Simulation summary

Task: estimate the DFT (PBE) result for a (100) film of TaAs (about 9 Å thick).
Answer: lattice constant a 3.465 Å, b lattice parameter 11.76 Å, average nearest-neighbor distance ⟨dNN⟩ 2.583 Å and thickness between the outermost atoms 7.151 Å

Task: estimate the DFT (PBE) result for monoclinic ordered In0.4Al0.6Sb (space group Cm).
Answer: lattice constant a 7.823 Å, b lattice parameter 4.518 Å and unit cell dimension c 18.62 Å

Q: What does DFT (PBE) give for Sb substituting for Mg (next to 2 P and 2 Se) in Mg4P2Se (space group P4/mmm) (1 in 16)?
A: The lattice constant a is 5.396 Å, the unit cell dimension c is 5.280 Å, the average of the 4 shortest interatomic distances from the doping site is 2.784 Å and the per-atom volume change ΔV/V0 is 1.194 %.

Task: estimate the DFT (PBE) result for Cu at the Mn position (CuMn) in a sheet of MnGa2S4 (substituted fraction x = 1/4).
Answer: lattice constant a 3.704 Å, thickness between the outermost atoms 9.179 Å, average of the 4 shortest interatomic distances from the doping site 2.293 Å and per-atom area change ΔA/A0 -1.505 %

Task: estimate the DFT (PBE) result for Ag2S (space group Cmcm).
Answer: lattice constant a 4.600 Å, b lattice parameter 7.422 Å, unit cell dimension c 7.960 Å, mass density 6.056 g/cm^3, average nearest-neighbor distance ⟨dNN⟩ 2.445 Å and shortest interatomic contact 2.403 Å
Experimentally, Ag2S (P21/c) has a density of 7317 kg/m³ (298 K).

Q: What does DFT (PBEsol) give for trigonal Ga4B8GeP11 (space group P3m1)?
A: The lattice constant a is 6.704 Å and the unit cell dimension c is 8.686 Å.

Q: What does DFT (PBEsol) give for Mo2As2O (space group R-3m)?
A: The lattice constant a is 4.228 Å, the unit cell dimension c is 18.94 Å, the mass density is 6.077 g/cm^3, the average nearest-neighbor distance ⟨dNN⟩ is 2.108 Å and the shortest interatomic contact is 1.886 Å.

Q: What does DFT (PBEsol) give for Mn substituting for Al in Ga3AlN4 (space group Pm) (1 in 4)?
A: The lattice constant a is 5.148 Å, the b lattice parameter is 3.187 Å, the unit cell dimension c is 5.465 Å, the average of the 4 shortest interatomic distances from the doping site is 1.961 Å and the per-atom volume change ΔV/V0 is 0.637 %.

Q: What does DFT (PBEsol) give for In at the Sn position (InSn) in tetragonal Na3Sn (space group I4/mmm) (substituted fraction x = 1/8)?
A: The lattice constant a is 4.822 Å, the unit cell dimension c is 9.482 Å, the average of the 12 shortest interatomic distances from the doping site is 3.429 Å and the per-atom volume change ΔV/V0 is 0.577 %.

Q: What does DFT (PBE) give for a sheet of LiOH?
A: The lattice constant a is 3.571 Å and the thickness between the outermost atoms is 3.622 Å.

Q: What does DFT-LDA give for As at the C position (AsC) (next to 3 Nb and 1 Si) in hexagonal NbSiC2 (space group P63mc) (substituted fraction x = 1/16)?
A: The lattice constant a is 3.165 Å, the unit cell dimension c is 11.30 Å, the average of the 4 shortest interatomic distances from the doping site is 2.420 Å and the per-atom volume change ΔV/V0 is 2.809 %.

Q: What does DFT (PBE) give for triclinic ordered Hf0.75Zr0.25O2 (space group P1)?
A: The lattice constant a is 5.062 Å, the b lattice parameter is 5.092 Å and the unit cell dimension c is 5.281 Å.

Task: estimate the r2SCAN meta-GGA result for Na at the Cd position (NaCd) (next to 4 Br and 2 S) in monoclinic CdSbS2Br (space group C2/m) (substituted fraction x = 1/6).
Answer: lattice constant a 13.02 Å, b lattice parameter 3.894 Å, unit cell dimension c 9.943 Å, average of the 6 shortest interatomic distances from the doping site 2.846 Å and per-atom volume change ΔV/V0 -0.259 %

Task: estimate the DFT (PBE) result for trigonal Ga3PAs2 (space group P3m1) (biaxial ε∥ = +0.5% in (0001) ∥ {111}_cubic).
Answer: lattice constant a 4.025 Å and unit cell dimension c 9.788 Å

Task: estimate the DFT (PBEsol) result for trigonal ordered W0.5Mo0.5N (space group P-3m1).
Answer: lattice constant a 2.827 Å and unit cell dimension c 5.696 Å

Q: What does DFT (PBE) give for Sb at the Sn position (SbSn) (next to 4 Ge) in trigonal Sn3CGe2 (space group P3m1) (substituted fraction x = 1/12)?
A: The lattice constant a is 4.143 Å, the unit cell dimension c is 10.29 Å, the average of the 4 shortest interatomic distances from the doping site is 2.665 Å and the per-atom volume change ΔV/V0 is 0.781 %.

Q: What does DFT (PBEsol) give for monoclinic Th3B2C3 (space group P2/m)?
A: The lattice constant a is 3.629 Å, the b lattice parameter is 3.764 Å, the unit cell dimension c is 9.182 Å, the mass density is 10.14 g/cm^3, the average nearest-neighbor distance ⟨dNN⟩ is 2.059 Å and the β angle of the conventional unit cell is 100.3 deg.
In the lab, Th3B2C3 (P2/m) shows a = 3.703 Å (single crystal, single-crystal X-ray diffraction, on the paper's own axes) and a density of 9.94 g/cm³ (from unit cell).

Task: estimate the DFT (PBEsol) result for tetragonal InLiO (space group P4/mmm).
Answer: lattice constant a 2.983 Å and unit cell dimension c 4.461 Å

Q: What does PBE+D3(BJ) give for I at the Te position (ITe) in hexagonal ordered GaTe0.5Se0.5 (space group P-6m2) (12.5% I-doped)?
A: The lattice constant a is 3.947 Å, the unit cell dimension c is 16.32 Å, the average of the 3 shortest interatomic distances from the doping site is 2.802 Å and the per-atom volume change ΔV/V0 is 0.822 %.

Q: What does r2SCAN meta-GGA give for W4Mo3 (space group I4/mmm)?
A: The lattice constant a is 3.161 Å, the unit cell dimension c is 22.12 Å, the mass density is 15.38 g/cm^3, the average nearest-neighbor distance ⟨dNN⟩ is 2.735 Å and the shortest interatomic contact is 2.734 Å.

Q: What does r2SCAN meta-GGA give for In at the Hg position (InHg) in orthorhombic ZnHgSSe (space group Pmm2) (substituted fraction x = 1/8)?
A: The lattice constant a is 4.054 Å, the b lattice parameter is 4.117 Å, the unit cell dimension c is 5.881 Å, the average of the 4 shortest interatomic distances from the doping site is 2.566 Å and the per-atom volume change ΔV/V0 is 1.113 %.

Task: estimate the DFT (PBEsol) result for Ti2CoAuGe2 (space group Pmn21).
Answer: lattice constant a 3.790 Å, b lattice parameter 6.305 Å and unit cell dimension c 7.407 Å

Task: estimate the DFT (PBE) result for cubic Nb6InSn (space group Pm-3).
Answer: lattice constant a 5.319 Å

Q: What does DFT (PBEsol) give for hexagonal MnSb (space group P63/mmc)?
A: The lattice constant a is 4.008 Å, the unit cell dimension c is 5.490 Å, the mass density is 7.683 g/cm^3, the average nearest-neighbor distance ⟨dNN⟩ is 2.690 Å and the shortest interatomic contact is 2.690 Å.
Experiment gives it a = 4.15, c = 5.78 Å (NiAs type) and a density of 6.9 g/cm³.

Q: What does DFT (PBEsol) give for trigonal HfTi2N3 (space group P-3m1)?
A: The lattice constant a is 3.060 Å and the unit cell dimension c is 7.425 Å.

Q: What does DFT (PBE) give for a sheet of ZnTiO2Cl2?
A: The lattice constant a is 3.368 Å, the b lattice parameter is 3.737 Å, the average nearest-neighbor distance ⟨dNN⟩ is 2.106 Å, the thickness between the outermost atoms is 5.420 Å and the mean Zn–neighbor distance (6 nearest neighbors) is 2.293 Å.

Q: What does DFT (PBEsol) give for Sn at the Ga position (SnGa) (site 2 of 4) in monoclinic Ga6P5N (space group Cm) (substituted fraction x = 1/18)?
A: The lattice constant a is 6.459 Å, the b lattice parameter is 11.21 Å, the unit cell dimension c is 6.544 Å, the mean distance between the dopant and the closest atom is 2.258 Å and the per-atom volume change ΔV/V0 is 1.479 %.

Task: estimate the r2SCAN meta-GGA result for cubic SrPd3O4 (space group Pm-3n).
Answer: lattice constant a 5.852 Å
In the lab, SrPd3O4 (Pm-3n) shows a = 5.826 Å (NaxPt3O4 type, X-ray powder diffraction).

Q: What does DFT (PBEsol) give for trigonal Cs2PtC2 (space group P-3m1)?
A: The lattice constant a is 5.598 Å, the unit cell dimension c is 5.198 Å, the mass density is 5.707 g/cm^3, the average nearest-neighbor distance ⟨dNN⟩ is 2.214 Å and the shortest interatomic contact is 1.276 Å.
Experiment gives it a = 5.63, c = 5.229 Å (diffraction).

Q: What does DFT (PBEsol) give for a sheet of Si3H?
A: The lattice constant a is 3.847 Å and the thickness between the outermost atoms is 10.03 Å.

Task: estimate the DFT (PBEsol) result for P at the Se position (PSe) in tetragonal ordered MgSe0.25Te0.75 (space group P-4m2) (substituted fraction x = 1/4).
Answer: lattice constant a 4.536 Å, unit cell dimension c 12.17 Å, average of the 4 shortest interatomic distances from the doping site 2.552 Å and per-atom volume change ΔV/V0 -0.487 %

Task: estimate the DFT (PBE) result for Sn at the Al position (SnAl) (next to 6 Al and 8 Ru) in tetragonal Ru2Cu3Al5 (space group P4/mmm) (substituted fraction x = 1/20).
Answer: lattice constant a 3.081 Å, unit cell dimension c 14.39 Å, average of the 14 shortest interatomic distances from the doping site 2.832 Å and per-atom volume change ΔV/V0 1.347 %